DFT results

We ran PBEsol on B1 lead selenide and found that its shear modulus (Hill average) is 30.31 GPa, its Young's modulus (Hill average) is 76.56 GPa, its elastic constant C11 is 138.5 GPa, its elastic constant C12 is 11.54 GPa and its elastic constant C44 is 17.54 GPa. When it is measured, the shear modulus is 25.9 GPa (clausthalite), the Young's modulus is 64.3 GPa (polycrystal, PECS sintered, resonant ultrasound spectroscopy), the C11 is 123.7 GPa (rock salt, 298 K), the C12 is 19 GPa (cubic) and the C44 is 15.91 GPa (298 K).
When Pt2Al3 [P-3m1] (at 5 GPa) is calculated with PBEsol, the resistivity at 300 K is 5.7 μΩ cm.
We ran LDA on alpha-aluminum hydride (P = 1.5 GPa) and found that its volume is 7.5 Å³ per atom. Measurements on AlH3 (Pnnm) at ambient pressure find a volume of 9.52 Å³/atom (293 K, diffraction).
When infinite-layer CaCuO<sub>2</sub> is calculated with SevenNet-l3i5 (machine-learned potential), the volume is 12.0 Å³ per atom.
We ran PET-OMAD-S (machine-learned potential) on BaBrNSr [P2/m] and found that its formation energy is -1.34 eV per atom.
When NaI [Fm-3m] is calculated with PBE, the mean electron effective mass is 0.27 electron masses.
We ran PBEsol on Al<sub>2</sub>CuRh [Fm-3m] (remark: without LO-TO splitting) and found that its highest zone-center phonon frequency is 312 cm⁻¹.
We ran MACE-MPA-0 (machine-learned potential) on TaCoCuAl [P4mm] and found that its volume is 13.4 Å³ per atom.
When CaGaGeH [P3m1] is calculated with r2SCAN, the theoretical smallest direct gap is 1.418 eV.
We ran SCAN on KLiSe [P4/nmm] and found that its theoretical smallest direct gap is 3.232 eV.
We ran PBEsol on MoAg [P4/nmm] and found that its formation energy is 0.41 eV per atom.
We ran PET-OMAD-S (machine-learned potential) on ordered ScZn<sub>0.5</sub>Cd<sub>0.5</sub> [Fm-3m] and found that its formation energy is -0.34 eV per atom.
We ran PBE on rock salt zirconium carbide [Fm-3m] and found that its density of states within about 0.4 eV of the Fermi level is 0.163 states/eV per atom.
We ran optB88-vdW on rock salt lanthanum monosulfide (biaxial ε<sub>∥</sub> = +2%, (001) plane) and found that its volume is 26.6 Å³ per atom. When unstrained LaS (Fm-3m) is measured, the volume is 25.08 Å³/atom (diffraction).
We ran r2SCAN on zinc-blende BeSe [F-43m] (+0.75% uniaxial strain along [111]) and found that its volume is 17.3 Å³ per atom.
We ran SCAN on AsCNaO [R3m] and found that its formation energy is -0.43 eV per atom.
We ran revTPSS on antifluorite rubidium selenide (-2.25% biaxial strain in (001), no Poisson relaxation) and found that its mean electron effective mass is 0.33 electron masses.
When AlAs<sub>3</sub>In<sub>2</sub> [Imm2] is calculated with revTPSS, the mean electron effective mass is 0.04 electron masses.
We ran PBEsol on HSE06 bands with spin–orbit coupling on rock-salt MgS [Fm-3m] (+3% shear strain between [110] and [001]) and found that its electron mobility at 300 K (mean over directions) is 140.2 cm²/(V s) and its hole mobility at 300 K (mean over directions) is 30.40 cm²/(V s).
We ran PBEsol on rock-salt BaO [Fm-3m] and found that its shear modulus (Hill average) is 37.65 GPa, its Young's modulus (Hill average) is 97.32 GPa, its elastic constant C11 is 136.1 GPa, its elastic constant C12 is 49.12 GPa and its elastic constant C44 is 34.19 GPa. Measurements on it find a shear modulus of 35.55 GPa (rock salt, single crystal, 298 K, Hill average from single-crystal constants, ultrasonic pulse), a C11 of 122 GPa (cubic, single crystal, 298 K), a C12 of 49 GPa and a C44 of 34 GPa (single crystal, single-crystal ultrasonics).
We ran PBEsol on ordered Zr<sub>0.25</sub>Hf<sub>0.75</sub>C [Pmmm] (with the lattice vectors of ZrTa<sub>3</sub>C<sub>4</sub>) and found that its density of states within about 0.2 eV of the Fermi level is 0.138 states/eV per atom.
We ran MS2 on fluorite ceria (+1.5% biaxial strain in (001), no Poisson relaxation) (remark: doubtful) and found that its hole mass (harmonic mean over directions) is 1.460 m_e.
When C<sub>3</sub>TaTi<sub>2</sub> [P-3m1] is calculated with PBE, the density of states within about 0.2 eV of the Fermi level is 0.252 states/eV per atom.
We ran PBE on B2AsSb [R3m] and found that its theoretical band gap is 0.69 eV.